With DFT-HSE06, we obtain for neutral V_{Si} (4-fold site) in SnSi3O8 (Immm, #71) (calculated in a cell of 36 atoms) a calculated HOMO-LUMO energy gap ΔEHL of 0.000 eV and a maximum local spin moment of 0.446 Bohr magnetons.
Calculations on As_{S} (site 1 of 3) in Hf2ZrS6 (P-3m1, #164) (1 out of 24) with DFT-PBE (remark: doubtful: the moment doesn't fit the electron count, so bands are partly filled on this k-mesh) yield a total magnetic moment per cell of 0.750 Bohr magnetons and a maximum local spin moment of 0.183 Bohr magnetons.
With LDA+SOC, we obtain for a sheet of α-GeS (3 layers thick) an electron affinity χ of 3.8 eV. In the lab, GeS (Pnma) shows an electron affinity of 4.11 eV (photoemission ionisation energy minus band gap).
Calculations on hexagonal BaTiO3 (P63/mmc, #194) with DFT-PBE yield a unit cell dimension a of 5.763 Å and a c lattice constant of 14.05 Å. As measured, BaTiO3 (P63/mmc) has a = 5.726, c = 13.97 Å (6-layer polytype, powder X-ray diffraction).
Calculations on a CuInO2(11-20) slab (R3m, #160) (5.2 Å slab) with DFT-PBE yield a VBM depth below vacuum of 4.6 eV.
With DFT-PBE, we obtain for an Au2CdHfSn2(11-20) slab (R3m, #160) (6.9 Å slab) a D(E) averaged from about 0.2 eV below to about 0.2 eV above EF of 0.671 states/eV per atom.
Calculations on a sheet of MoSTe (Cm) (2 layers) with PBE0@PBE (remark: doubtful) yield a VBM depth below vacuum of 5.0 eV.
Calculations on a TiNbC2(10-10) slab (R-3m, #166) (4.5 Å slab) with DFT-r2SCAN yield a D(E) averaged from about 0.2 eV below to about 0.2 eV above EF of 0.625 states/eV per atom.
Calculations on a HfZrO4(110) slab (I41/a, #88) (5.4 Å slab) with DFT-PBE yield a specific surface energy of 1.6 J m⁻².
With DFT-PBEsol, we obtain for a (11-20) film of BiSb (thickness ~9 Å, As replacing the outermost Sb atoms) an electron affinity χ of 4.2 eV.
With DFT-PBEsol, we obtain for Ga3AlN3P (Cm, #8) an isotropic shear modulus μ (Hill approximation) of 80.70 GPa, a VRH-averaged elastic modulus E of 204.8 GPa, a Poisson's ratio νH in the Hill approximation of 0.269, a calculated Vickers hardness (empirical relation) of 12.19 GPa, an aggregate compressional wave velocity VP of 7.218 km s⁻¹ and an isotropic aggregate VS of 4.057 km s⁻¹.
Calculations on the (001) surface of stishovite (SiO2) (P42/mnm) (5.4 Å film) with DFT-PBE yield a specific surface energy of 0.7 J m⁻². In the lab, SiO2 (phase not stated) shows a mean surface energy of 0.287 J/m².
With DFT (LDA), we obtain for a sheet of CuSnO2 (P4mm) (1 layer) a formation energy per atom of -0.9 eV/atom.
Calculations on neutral V_{Si} in TiSiN2O (Cc, #9) (calculated in a cell of 30 atoms) with SCAN yield a calculated maximum gap around the Fermi energy of 1.376 eV and a calculated HOMO-LUMO energy gap ΔEHL of 0.985 eV.
Calculations on CuAl (R-3m, #166) with WC yield a D(E) averaged from about 0.2 eV below to about 0.2 eV above EF of 0.308 states/eV per atom and a mean magnitude of the group velocity on the Fermi surface of 9.481 10⁵ m/s.
With DFT-PBEsol, we obtain for Mg3STe2 (C2/m) a mh* (harmonic average over directions) of 0.306 m₀.
Calculations on a wurtzite SiGe(10-10) slab (P63mc, #186) (H-capped slab of thickness 6.8 Å) with DFT-PBE yield a VBM depth below vacuum of 4.6 eV.
Calculations on neutral V_{N} (next to 2 Ge, 1 Si and 1 Sn) in Ge3Sn2SiN8 (R-3m, #166) (pure-element reservoirs, 28-atom supercell) with MACE-MPA-0 (machine-learned potential) yield an E_f of 0.9 eV.
Calculations on an orthorhombic ZnSiN2(100) slab (13.1 Å slab) with AM05 yield a VBM depth below vacuum of 5.5 eV.
With PBE+D3(BJ)-ATM, we obtain for the (110) surface of rock-salt KCl (Fm-3m) (6.8 Å film) an electron affinity χ of 1.5 eV. Experimentally, KCl (Fm-3m) has an electron affinity of 0.6 eV (published photoelectric threshold minus luminescence-excitation gap).
Calculations on ZrTi4N5 (C2/m, #12) with PET-MAD-S 1.6 (machine-learned potential) yield an isotropic shear modulus μ (Hill approximation) of 146.9 GPa, a VRH-averaged elastic modulus E of 365.9 GPa, a Poisson's ratio νH in the Hill approximation of 0.246, an aggregate compressional wave velocity VP of 8.670 km s⁻¹, an isotropic aggregate VS of 5.034 km s⁻¹ and a θD from elastic constants of 769.2 K.
With DFT-PBEsol, we obtain for B2 CuPd (Pm-3m) a volume per atom of 13 Å³ per atom. When it is measured, the volume is 13.34 Å³/atom (diffraction).
Calculations on neutral Si_{Ge} in Pt4GeSi (Cmmm, #65) (calculated in a cell of 24 atoms) with DFT-r2SCAN yield an average nearest-neighbor outward relaxation at the defect site of -0.045 Å and a largest displacement magnitude among host-lattice atoms of 0.048 Å.
Calculations on neutral Ge_{Si} (next to 2 Ge, 2 Si and 8 Ti) in Ti4Si3Ge (P2/m, #10) (calculated in a cell of 32 atoms) with RPBE yield a D(E) averaged from about 0.4 eV below to about 0.4 eV above EF of 0.644 states/eV per atom.
With DFT-PBEsol, we obtain for neutral V_{Ta} in TaSbO5 (Amm2, #38) (pure-element reservoirs, 28-atom supercell) an E_f of 17.8 eV.
Calculations on the (11-20) surface of B2NP (R3m) (7.2 Å film) with PW91 yield an electron affinity χ of 4.8 eV.
With DFT-PBEsol, we obtain for ZrSnHf4O12 (I222, #23) an average distance from Sn to its 4 nearest neighbors of 1.930 Å.
With DFT-PBEsol, we obtain for neutral Au_{Ga} in AuGaAl (I-4m2, #119) (+4.5% biaxial (001) strain, 24-atom supercell, elemental reference states) an E_f of 0.4 eV.
Calculations on a sheet of In2AlGaSe2Te2 (Pm, #6) (number of layers: 1) with PBE+D3(BJ) yield a mh* (harmonic average over directions) of 0.237 m₀.
Calculations on an InSb-I(110) slab (9.1 Å slab) with PET-OMat-S (machine-learned potential) yield a specific surface energy of 0.3 J m⁻².
Calculations on In3GaAs2Sb2 (Cm, #8) with DFT-r2SCAN yield a unit cell dimension a of 14.59 Å, a b-axis lattice constant of 4.401 Å, a c lattice constant of 7.646 Å, a theoretical density of 5.546 g/cm³, an average nearest-neighbour interatomic distance of 2.606 Å and a conventional unit cell angle β of 99.96 degrees.
Calculations on a HfTa4C5(100) slab (C2/m, #12) (18.3 Å slab) with DFT-PBEsol yield an average nearest-neighbour interatomic distance of 2.158 Å, a distance between the top and bottom atomic planes of the slab of 17.09 Å and a closest atom–atom distance of 2.007 Å.